First-principles data

DFT-r2SCAN gives Sr4Ti3GeO12 in P4/mnc, tetragonal a volume per atom of 11.7 Å³/atom.

Experimentally, Sb2AsS2 (C2/m) has a volume of 24.04 Å³/atom (diffraction). r2SCAN+D4 predicts that Sb2AsS2 in C2/m, monoclinic has a volume per atom of 24.7 Å³/atom.

DFT-HSE06 predicts that Cu7HfMo3O16(CO4) in P1, triclinic has a volume per atom of 13.6 Å³/atom.

DFT-r2SCAN gives Rb2LiInF6 in Fm-3m, cubic a volume per atom of 14.7 Å³/atom.

Experimentally, Ce5Sn4 (Pnma) has a volume of 31.38 Å³/atom (diffraction). DFT-r2SCAN predicts that Ce5Sn4 in P6_3/mcm, hexagonal has a volume per atom of 30.0 Å³/atom.

DFT-r2SCAN gives In4TiO8 in R3, rhombohedral a volume per atom of 12.9 Å³/atom.

r2SCAN+rVV10 predicts that In32Sn2Bi30O in Pm has a volume per atom of 30.1 Å³/atom.

DFT-r2SCAN predicts that ZnGa2GeAs4 in I-4, tetragonal has a volume per atom of 22.6 Å³/atom.

DFT-r2SCAN gives Rb2MgAu9 in Pmm2, orthorhombic a volume per atom of 22.2 Å³/atom.

DFT-r2SCAN predicts that CsMn6Ni4As2 in I4/mmm, tetragonal has a volume per atom of 17.5 Å³/atom.

As measured, Nb5N6 (P63/mcm) has a volume of 11.02 Å³/atom (diffraction). DFT-r2SCAN gives Nb5N6 in P6_3/mcm, hexagonal a volume per atom of 11.1 Å³/atom.

r2SCAN+rVV10 predicts that AsS3 in R32, rhombohedral has a volume per atom of 31.1 Å³/atom.